crystal; symmetry; case; method; remark; result; lab value
monoclinic As3 Ga4 P1; Pc; (010) plane strained biaxially by +1%; PBE0; -; calculated energy band gap 2.23 eV; As3 Ga4 P1 (alloy, F-43m): band gap 1.72 eV (film, photoluminescence)
WC-type NbN; P-6m2; -2.4% biaxial strain in the (0001) plane, other dimensions held; MACE-MPA-0 (machine-learned potential); without LO-TO splitting; maximum zone-center phonon frequency (no LO-TO splitting) 614 cm-1; -
rhombohedral As2 Ga7 P5; R3m; (10-10) plane strained biaxially by -1.5%; revPBE+D3; -; "energy difference ΔE with respect to the unstrained lattice 5.015 meV per atom; direction-averaged in-plane stress σip (positive for tension) -2.496 GPa"; -
21R-SiC; -; +1.5% (11-20) biaxial strain, out-of-plane dimension fixed; GFN1-xTB (tight binding); -; calculated direct band gap 2.897 eV; unstrained SiC (3C, F-43m): smallest direct gap 6.0 eV (298 K)
trigonal As1 Bi2 Cl1 Sc2; P3m1; -; PBE+D3(BJ); -; V/N 25.2 Å³ per atom; -
triclinic Bi3 O7 Ta1; P-1; -; mBJ; -; calculated energy band gap 3.48 eV; -
trigonal Cr1 Ni1 Se2; P-3m1; uniaxially strained by -0.8% along [1-100]; GGA-PBEsol; -; average strain perpendicular to the loading direction 0.267 %; -
monoclinic N8 Si5 Zr1; Pm; using the GeSi5N8 cell parameters; GGA-PBE; -; harmonic average of the effective mass of holes over crystal directions 1.253 m₀; -
monoclinic Ga1 N8 Sc4 Y3; Pm; -; PET-OMat-S (machine-learned potential); -; E_f -1.59 eV atom⁻¹; -
BaPbZrSnO6; Pmmm; -; GGA-PBEsol; -; V/N 14.1 Å³ per atom; -
SiSn; P3m1; -; rSCAN; -; calculated energy band gap 0.43 eV; -
orthorhombic Ni1 Pt1 W2; Pmmm; (001) plane strained biaxially by +1.5%; EAM (force field); -; minimum optical phonon frequency ω_min at the Γ point (imaginary modes negative) 22.58 cm-1; -
tetragonal BaTiO3; P4mm; -; PET-MAD-S 1.6 (machine-learned potential); without LO-TO splitting; maximum zone-center phonon frequency (no LO-TO splitting) 527 cm-1; highest zone-centre phonon 515 cm⁻¹ (single crystal, Raman)
tetragonal Ir1 Sc1 Si3; I4mm; -; MACE-MPA-0 (machine-learned potential); -; bulk elastic modulus 136 GPa; -
monoclinic Ge1 S3 Sn4 Te2; Cm; uniaxially strained by +3% along [010]; GGA-PBEsol; -; "energy difference ΔE with respect to the unstrained lattice 4.223 meV per atom; uniaxial tensile stress (negative in compression) 1.741 GPa"; -
orthorhombic B4 Co5 Fe3; Amm2; -; PET-OMat-S (machine-learned potential); -; "GH 123.1 GPa; VRH Young's modulus 315.8 GPa"; -
TlPbClI2; P4/mmm; at 3 GPa; RPBE; -; V/N 42.1 Å³ per atom; -
hexagonal La2O3; P-3m1; under +6.75% shear between [1-100] and [11-20]; GW (G0W0@PBE); -; calculated direct band gap 5.525 eV; La2O3 (C-form, Ia-3): optical gap 5.6 eV (film, onset of strong absorption, UV absorption edge)
rhombohedral Mo6 Ni1 Te8; R-3; -; DFT-LDA; doubtful: it includes the strain energy of another functional's geometry; E_f -0.06 eV atom⁻¹; -
rhombohedral Li2 O6 Sn1 Te1; R3; -; r²SCAN; -; "mass density 5.736 g/cm^3; average nearest-neighbor distance ⟨dNN⟩ 1.942 angstrom; lattice constant a 5.119 angstrom; unit-cell parameter c 13.63 angstrom; mean bond length between the Sn site and its 6 nearest neighbours 2.065 angstrom"; -
trigonal Ag1 As1 Cl1 In1; P3m1; (0001) plane strained biaxially by +2%; r2SCAN+rVV10; -; V/N 28.2 Å³ per atom; -
trigonal Hg3 Se1 Te2; P3m1; -; PET-OMat-S+D3(BJ) (machine-learned potential); -; bulk elastic modulus 41 GPa; -
trigonal Ag5 O6 Pb1 Sn1; P312; uniaxially strained by -2.25% along [11-20]; r²SCAN; -; electronic DOS in a window of about ±0.4 eV centered on the Fermi energy 0.116 states/eV per atom; -
MgMnS2; Cm; -; SCAN; not the ground state; maximum site-projected spin moment 4.430 Bohr magnetons; -
tetragonal Ni1 Pd1 Si2; P4mm; -; r²SCAN; -; "electronic DOS in a window of about ±0.2 eV centered on the Fermi energy 0.263 states/eV per atom; Fermi-surface average of vF 6.658 10⁵ m/s"; -
rhombohedral Pb1 Sb2 Si1; R3m; -; DFT-LDA; -; "electronic DOS in a window of about ±0.2 eV centered on the Fermi energy 0.418 states/eV per atom; Fermi-surface average of vF 6.415 10⁵ m/s"; -
anti-Ruddlesden-Popper Ca4Sb2O; I4/mmm; -; DFT-LDA; -; "GH 38.83 GPa; VRH Young's modulus 94.83 GPa; single-crystal elastic constant C11 120.5 GPa; single-crystal elastic constant C12 26.16 GPa; single-crystal elastic constant C13 28.37 GPa"; -
trigonal Cr1 Mo4 N6 Ta1; P3m1; -; GGA-PBE; -; "electronic DOS in a window of about ±0.4 eV centered on the Fermi energy 0.519 states/eV per atom; spin polarisation in the vicinity of the Fermi level 10.96 %; maximum site-projected spin moment 1.323 Bohr magnetons"; -
trigonal Li1 Na1 Te2; P3m1; -; GGA-PBEsol; -; E_f -0.64 eV atom⁻¹; -
Li2CdSiS4; I-4; -3% uniaxial strain along [001]; GGA-PBE; -; static k value 8.0; -
Li7HfO6; R3; -; SevenNet-0 (machine-learned potential); -; V/N 10.0 Å³ per atom; -
Li4GeO4; P-1; -2% biaxial strain in the (001) plane; GGA-PBEsol; -; "lattice constant a 5.032 angstrom; unit cell dimension b 5.058 angstrom; unit-cell parameter c 7.713 angstrom; mass density 3.178 g/cm^3; average nearest-neighbor distance ⟨dNN⟩ 1.838 angstrom; shortest Ge–X distance (X in the first shell) 1.744 angstrom"; -